DFT results

When CrGe7As8Te20 [P1, no. 1] is calculated with r2SCAN+rVV10, the V/N is 27.5 Å³/atom.

When Fe4Y3GdO12 [Pm, no. 6] is calculated with r2SCAN+U, the V/N is 11.4 Å³/atom.

We ran r2SCAN meta-GGA on Sc6Sb5Te [C2/m] and found that its V/N is 25.4 Å³/atom.

When vanadium pentoxide (V2O5) [C2/m, no. 12] is calculated with r2SCAN+rVV10, the V/N is 12.3 Å³/atom. When V2O5 (C2/m) is measured, the volume is 12.42 Å³/atom (diffraction).